* nevskite (bismuth monoselenide), (0001) face: r²SCAN+rVV10 workfunction 4.9 eV
* Mn2BeSi3 (P4/mmm): r2SCAN (remark: the magnetic order is undecided) net magnetic moment μ 0.0 μB per atom
* aluminum nitride (AlN) (Pnma), ISPIN = 1: r2SCAN theoretical lowest direct bandgap 4.17 eV; vs experimental value: AlN (F-43m): smallest direct gap = 5.93 eV (film, spectroscopic ellipsometry)
* TaAl2KO6 (C2/m): the RPA on the volume (on r²SCAN's orbitals) V_0 (RPA) 10.91 Å3/atom